## HfNiGe₂Si₂ (F222)
LDA results
near-Fermi-level density of states (DOS, window half-width ≈ 0.2 eV): 0.571 states/eV per atom

## HgSn₄S₂Te₃ (I4mm), at 1 GPa
PBEsol results
near-Fermi-level density of states (DOS, window half-width ≈ 0.2 eV): 0.304 states/eV per atom

## LaLuH₆ (R3̄m)
WC results
remark: doubtful
near-Fermi-level density of states (DOS, window half-width ≈ 0.2 eV): 0.040 states/eV per atom

## IrRh₄Al₅ (P4/m)
PBEsol results
near-Fermi-level density of states (DOS, window half-width ≈ 0.2 eV): 0.267 states/eV per atom

## NbFeCo₃Cu₃ (P4̄m2)
BLYP results
near-Fermi-level density of states (DOS, window half-width ≈ 0.2 eV): 0.593 states/eV per atom
near-EF spin polarization: -63.41 %
largest atomic spin magnetic moment: 2.885 μB

## BaCuGaP2 (I-4m2), +0.5% uniaxial strain along [100]
PBEsol results
remark: doubtful
near-Fermi-level density of states (DOS, window half-width ≈ 0.2 eV): 0.115 states/eV per atom
σ (uniaxial, tension positive): 0.557 GPa

## MoIr (R3̄m)
PBEsol results
near-Fermi-level density of states (DOS, window half-width ≈ 0.2 eV): 0.793 states/eV per atom
⟨vF⟩: 6.360 10⁵ m/s
VRH shear modulus G: 174.6 GPa
Young's modulus (Voigt–Reuss–Hill average): 445.5 GPa
elastic stiffness c11: 583.8 GPa
elastic stiffness c12: 247.2 GPa

## NbVP₂ (Imm2)
PBE results
remark: doubtful
near-Fermi-level density of states (DOS, window half-width ≈ 0.2 eV): 0.238 states/eV per atom

## HfZrSe₂Te₂ (P2/m), +2.4% uniaxial strain along [001], other dimensions held
revTPSS results
near-Fermi-level density of states (DOS, window half-width ≈ 0.2 eV): 0.132 states/eV per atom

## NiSBr (Pmmn), on the lattice of CrSBr
LDA results
near-Fermi-level density of states (DOS, window half-width ≈ 0.2 eV): 0.610 states/eV per atom

## La2FeAlO6 (Pmmm)
rev-vdW-DF2 results
near-Fermi-level density of states (DOS, window half-width ≈ 0.2 eV): 0.278 states/eV per atom
near-EF spin polarization: -60.14 %

## moncheite (platinum ditelluride)
LDA results
near-Fermi-level density of states (DOS, window half-width ≈ 0.2 eV): 0.443 states/eV per atom
VRH shear modulus G: 36.63 GPa
Young's modulus (Voigt–Reuss–Hill average): 94.02 GPa
elastic stiffness c11: 158.3 GPa
elastic stiffness c12: 58.75 GPa
elastic stiffness c13: 49.93 GPa

## Ga₃AlN₃Sb (P3m1)
PBE results
near-Fermi-level density of states (DOS, window half-width ≈ 0.2 eV): 0.153 states/eV per atom

## V₃B₄ (Immm), -1.6% biaxial strain in the (001) plane
LDA results
near-Fermi-level density of states (DOS, window half-width ≈ 0.2 eV): 0.373 states/eV per atom
strain energy per atom: 9.665 meV per atom
average in-plane stress (tensile positive): -12.44 GPa

## nickel monosilicide (Pmmn), +2.4% biaxial strain in the (001) plane
PBE results
near-Fermi-level density of states (DOS, window half-width ≈ 0.2 eV): 0.299 states/eV per atom
⟨vF⟩: 5.587 10⁵ m/s
strain energy per atom: 12.25 meV per atom
average in-plane stress (tensile positive): 6.864 GPa

## Na₄CdTl₃ (P4̄m2), -1% biaxial strain in the (100) plane
PBEsol results
near-Fermi-level density of states (DOS, window half-width ≈ 0.2 eV): 0.271 states/eV per atom

## germanium-IV
PBEsol results
near-Fermi-level density of states (DOS, window half-width ≈ 0.2 eV): 0.190 states/eV per atom
VRH shear modulus G: 38.75 GPa
Young's modulus (Voigt–Reuss–Hill average): 96.55 GPa
energy relative to the diamond cubic phase: 112.8 meV per atom
isotropic aggregate VS: 2.631 km/s
Debye characteristic temperature from elastic data: 312.4 K
experiment: Ge (3-layer polytype, Fd-3m): Debye temperature = 360 K (calorimetric, fitted where Cm = half of 3R); Ge (Fd-3m): shear modulus = 52 GPa (300 K), Young's modulus = 128 GPa; Ge (cubic, Fd-3m): transverse speed of sound = 3.207 km/s (0 K)

## CoPtSi₂ (P4/mmm)
PBE results
near-Fermi-level density of states (DOS, window half-width ≈ 0.2 eV): 0.664 states/eV per atom
⟨vF⟩: 4.538 10⁵ m/s

## TiMoN₂ (P6̄m2)
r2SCAN+D3(BJ)+SOC results
near-Fermi-level density of states (DOS, window half-width ≈ 0.2 eV): 0.550 states/eV per atom
⟨vF⟩: 2.471 10⁵ m/s

## HfVO₄ (R3̄m), on the lattice of HfSnO4
PBEsol results
near-Fermi-level density of states (DOS, window half-width ≈ 0.2 eV): 0.542 states/eV per atom
near-EF spin polarization: 100 %
largest atomic spin magnetic moment: 1.149 μB

## Nb3Sn (Pm-3m), at 3 GPa
PBE results
near-Fermi-level density of states (DOS, window half-width ≈ 0.2 eV): 1.015 states/eV per atom
⟨vF⟩: 3.035 10⁵ m/s

## Ni₂Al (P3̄m1), +3% uniaxial strain along [11-20]
LDA results
near-Fermi-level density of states (DOS, window half-width ≈ 0.2 eV): 0.493 states/eV per atom
strain energy per atom: 0.911 meV per atom
σ (uniaxial, tension positive): 2.003 GPa

## RuNbP2 (P3m1), at 6 GPa
LDA results
near-Fermi-level density of states (DOS, window half-width ≈ 0.2 eV): 0.862 states/eV per atom
⟨vF⟩: 3.446 10⁵ m/s

## fluorite-type Al₂Cu
optB86b-vdW results
near-Fermi-level density of states (DOS, window half-width ≈ 0.2 eV): 0.284 states/eV per atom
⟨vF⟩: 11.38 10⁵ m/s
VRH shear modulus G: 56.11 GPa
Young's modulus (Voigt–Reuss–Hill average): 141.3 GPa
elastic stiffness c11: 160.5 GPa
elastic stiffness c12: 66.15 GPa
experiment: Al2Cu (I4/mcm): shear modulus = 41.4 GPa (4.2 K, ultrasonic pulse-echo); Al2Cu (body-centred tetragonal, I4/mcm): Young's modulus = 105 GPa

## Hf6FeTeS (P-6)
PBEsol results
near-Fermi-level density of states (DOS, window half-width ≈ 0.2 eV): 0.681 states/eV per atom

## cubic titanium trialuminide
TPSS results
near-Fermi-level density of states (DOS, window half-width ≈ 0.2 eV): 0.577 states/eV per atom

## Cu₆RuPdN₂ (P4/mmm)
r2SCAN results
near-Fermi-level density of states (DOS, window half-width ≈ 0.2 eV): 0.389 states/eV per atom
near-EF spin polarization: -72.17 %
largest atomic spin magnetic moment: 1.734 μB

## TiVN₂ (Pmm2)
r2SCAN results
near-Fermi-level density of states (DOS, window half-width ≈ 0.2 eV): 0.750 states/eV per atom
⟨vF⟩: 2.191 10⁵ m/s

## W₃MoCrN₅ (P3m1), -1% uniaxial strain along [0001]
PBEsol results
near-Fermi-level density of states (DOS, window half-width ≈ 0.2 eV): 0.633 states/eV per atom
near-EF spin polarization: 16.85 %
strain energy per atom: 2.011 meV per atom
σ (uniaxial, tension positive): -6.425 GPa

## Sn2Ge5Si (P3m1), +3.6% shear strain between [0001] and [11-20]
r2SCAN results
near-Fermi-level density of states (DOS, window half-width ≈ 0.2 eV): 0.076 states/eV per atom
strain energy per atom: 3.638 meV per atom
σ_shear: 1.270 GPa

## TaWMo₂C₄ (P6̄m2), +3% uniaxial strain along [1-100]
PBEsol results
near-Fermi-level density of states (DOS, window half-width ≈ 0.2 eV): 0.308 states/eV per atom
strain energy per atom: 3.858 meV per atom
σ (uniaxial, tension positive): 4.066 GPa

## MnFeAl2 (P4/mmm), -1.5% uniaxial strain along [100], other dimensions held
optB86b-vdW results
near-Fermi-level density of states (DOS, window half-width ≈ 0.2 eV): 0.799 states/eV per atom
⟨vF⟩: 2.702 10⁵ m/s
near-EF spin polarization: -55.38 %
largest atomic spin magnetic moment: 2.093 μB